Computed values

Q: What does HSE06 give for wurtz-stannite Cu2ZnGeSe4 (ε_biax = +0.8% in the (100) plane)?
A: The computed smallest direct gap is 0.939 eV.
When unstrained Cu2ZnGeSe4 (I-4) is measured, the band gap is 1.38 eV (powder, diffuse reflectance).

Q: What does DD-PBE0 give for C2H2N6O4 (P21/c)?
A: The computed smallest direct gap is 6.910 eV.

Task: estimate the r²SCAN result for Pb2SnTiO6 (Fm-3m).
Answer: computed smallest direct gap 3.101 eV

Task: estimate the HSE06@PBE result for Ta2O5 (Pbam) (uniaxially strained by -1% along [100]).
Answer: computed smallest direct gap 4.878 eV
Experimentally, unstrained Ta2O5 (Amm2) has a band gap of 4.0 eV (powder, diffuse reflectance).